vdW-DF-cx predicts that Ag$_{3}$Cu$_{2}$ in C2/m has a cell volume per atom of 15 Å3/atom.
optB88-vdW predicts that wurtzite zinc telluride (+5.4% [1$\bar{1}$00]/[11$\bar{2}$0] shear strain) has a calculated minimum direct band gap of 0.863 eV. When ZnTe (P63mc) is measured, the band gap is 2.3 eV (nanostructure, micro-photoluminescence of single nanowires at room temperature).
GGA-PBEsol gives PtAu$_{2}$In in P4/mmm a formation energy of -0.2 eV atom⁻¹.
r²SCAN predicts that CaOsO$_{4}$ in I4$_{1}$/a has a harmonic mean of the directional hole effective masses of 5.012 m_e and a largest local spin magnetic moment μ$_{spin}$ of 0.809 μ_B.
AM05 gives In$_{3}$BP$_{3}$Sb in Amm2 a harmonic mean of the directional hole effective masses of 0.080 m_e.
HSE gives SrCaCu$_{2}$Ga$_{2}$ in P$\bar{3}$m1 a calculated electronic band gap of 0.0 eV.
GGA-PBEsol predicts that Lu$_{2}$Zr$_{2}$Se$_{7}$ in Fd$\bar{3}$m has a Hill-averaged shear modulus G$_{H}$ of 15.90 GPa, a polycrystalline Young's modulus (Hill) of 44.35 GPa, a C$_{11}$ of 108.0 GPa, a C$_{12}$ of 51.24 GPa, a C$_{44}$ of 10.56 GPa and a polycrystalline Poisson's ratio ν (Hill average) of 0.395.
PET-OMAD-S (machine-learned potential) gives chalcopyrite silver aluminum selenide in I$\bar{4}$2d an average κ$_{L}$ at 300 K of 0.803 W m⁻¹ K⁻¹, an in-plane (⊥ c) lattice thermal conductivity at 300 K of 0.818 W m⁻¹ K⁻¹, a c-axis κ$_{lat}$ at 300 K of 0.774 W m⁻¹ K⁻¹ and an average lattice thermal conductivity of the isotopically pure crystal at 300 K of 0.806 W m⁻¹ K⁻¹.
r²SCAN predicts that Au$_{2}$CdSiS$_{4}$ in Pmn2$_{1}$ has a calculated electronic band gap of 1.7 eV.
r2SCAN+rVV10 predicts that MoOBr$_{2}$I$_{2}$ in C2/m ((001) biaxial strain, ε = -0.75%) has a frequency of the lowest Γ-point optical mode (negative values denote imaginary frequencies) of -48.18 cm^-1.
GGA-PBEsol predicts that Sc$_{4}$AlC$_{2}$Sb in P$\bar{6}$m2 has a formation energy of -0.6 eV atom⁻¹.
GGA-PBEsol gives CoAlGe in P4/nmm ((110) biaxial strain, ε = -1%) (remark: without LO-TO splitting) a highest Γ-point phonon frequency of 377 cm^-1.
r²SCAN gives Al$_{4}$BAs$_{3}$Sb$_{2}$ in R3m (remark: without LO-TO splitting) a highest Γ-point phonon frequency of 618 cm^-1.
PET-OMat-S (machine-learned potential) predicts that SnAu$_{2}$InSb$_{2}$ in P$\bar{4}$m2 has a formation energy of -0.1 eV atom⁻¹.
HSE predicts that ScAlN$_{2}$ in Cmmm has a calculated minimum direct band gap of 2.166 eV.
PET-OMat-S (machine-learned potential) gives Nb3Al3Si2C4 in P-3m1 (remark: without LO-TO splitting) a highest Γ-point phonon frequency of 701 cm^-1.
HSE predicts that AuCu$_{2}$SbS$_{4}$ in I$\bar{4}$2m (remark: doubtful) has a calculated electronic band gap of 0.5 eV.
HSE06+BSE gives KHSe in I4mm a binding energy of the lowest Q = 0 exciton of 0.948 eV and a spectral position of the lowest-energy bright exciton of 2.471 eV.
HSE predicts that PNO in Cc has a calculated electronic band gap of 6.7 eV.
optPBE-vdW gives Sr$_{3}$Ga$_{2}$O$_{6}$ in I4/mmm a formation energy of -2.6 eV atom⁻¹.
r2SCAN+D4 gives RbKAuAs in P2$_{1}$/m (remark: doubtful) an ε$_{∞}$ (isotropic average) of 6.211 and a static refractive index n(0) averaged over directions of 2.492.
AM05 predicts that TaMoPt2 in Cmmm (remark: doubtful: it includes the strain energy of another functional's geometry) has a formation energy of -0.5 eV atom⁻¹.
MACE-MPA-0+D3(BJ) (machine-learned potential) gives indium(III) bromide in C2/m a formation energy of -1.2 eV atom⁻¹. In the lab, it shows a formation enthalpy of -97.2 kcal/mol (298 K).
GGA-PBEsol gives GaGeP in P3m1 a bulk elastic modulus of 78 GPa.
r²SCAN gives Ba4PO in P2/m a mean bond length between the O site and its 6 nearest neighbours of 2.863 Å.
HSE06+BSE gives Na4Cl3Br in Pm-3m a binding energy of the lowest Q = 0 exciton of 0.800 eV, a spectral position of the lowest-energy bright exciton of 5.407 eV and an index of refraction n at a wavelength of 589 nm accounting for electron-hole attraction of 1.780.
HSE predicts that Ti$_{2}$Zr$_{3}$WC$_{3}$ in P3m1 has a cell volume per atom of 15 Å3/atom.
PET-OMat-S (machine-learned potential) predicts that Mg3VO4 in P2/c has a Hill-averaged shear modulus G$_{H}$ of 106.5 GPa, a polycrystalline Young's modulus (Hill) of 258.2 GPa, a polycrystalline Poisson's ratio ν (Hill average) of 0.212, a speed of sound (longitudinal, polycrystalline) of 8.630 km s⁻¹, a polycrystalline transverse sound velocity of 5.215 km s⁻¹ and a Debye temperature from elastic constants of 797.8 K.
r²SCAN predicts that silver (uniaxial strain ε = +1% along [110]) has an electron-phonon coupling parameter of 0.144 and an average distance an electron travels between collisions at 300 K of 48.73 nm. When unstrained Ag (Fm-3m) is measured, the electron–phonon coupling constant is 0.13 (recommended thermodynamic lambda).
GGA-PBEsol predicts that In$_{4}$AuSb$_{5}$ in I$\bar{4}$ has a near-Fermi-level density of states (DOS, window half-width ≈ 0.2 eV) of 0.474 states/eV per atom.
r²SCAN predicts that TiWGeSi$_{3}$ in C2 has a cell volume per atom of 14 Å3/atom.
TM gives PdB$_{4}$ in R$\bar{3}$m a near-Fermi-level density of states (DOS, window half-width ≈ 0.2 eV) of 0.119 states/eV per atom.